Computed values

compound & symmetry & method & remark & result & expt. \\
\hline
chalcopyrite ZnSiAs2 & I-42d & HSE06+D3 & - & static ε_r 11.5 & - \\
YIG (Y3Fe5O12) & Ia-3d & PBE+U & - & compression modulus 146 GPa & bulk modulus = 163.97 GPa (garnet, cubic, 293 K, adiabatic, from single-crystal elastic constants, ultrasonic pulse) \\
geikielite (magnesium titanate) & R-3 & vdW-DF3-opt2 & - & unit-cell parameter a 5.064 Å; lattice constant c 13.903 Å & a = 5.07, c = 13.95 Å (geikielite) \\
vacancy-ordered double perovskite rubidium hexabromostannate & - & HSE06 hybrid DFT & - & unit-cell parameter a 10.922 Å & a = 10.6 Å (J1_1 (K2PtCl6 type), diffraction) \\
aragonite CaCO3 & Pnma & r²SCAN0 & of the electrons alone, at long wavelengths & refractive index 1.61; linear birefringence 0.139 & refractive index = 1.632 (aragonite, at 589 nm, mean of principal indices), size of the birefringence = 0.156 (aragonite, at 589 nm) \\
Rh2Gd & Fd-3m & LAK & - & unit-cell parameter a 7.662 Å & a = 7.47 Å (MgCu2 type, Rh-rich sample) \\
MgGa2S4 & C2/c & DFT (PBE) & - & static ε_r 10.2 & - \\
Heusler Ni2MnSn & Fm-3m & OFR2 & - & unit-cell parameter a 5.978 Å & a = 6.057 Å (Cu2MnAl type) \\
alpha-chromia & - & optB86b-vdW & - & cell volume per atom 9.5 Å³ per atom & volume = 9.64 Å³/atom (diffraction) \\
delafossite CuGaO2 & R-3m & BLYP & - & cell volume per atom 11.8 Å³ per atom & volume = 11.32 Å³/atom (diffraction) \\
V4Ag11KO16 & Pbca & r²SCAN+D3 & - & enthalpy of formation -1.35 eV/atom & - \\
Cu3Ba2O4Cl2 & I4/mmm & DFT (PBE) & - & enthalpy of formation -1.54 eV/atom & - \\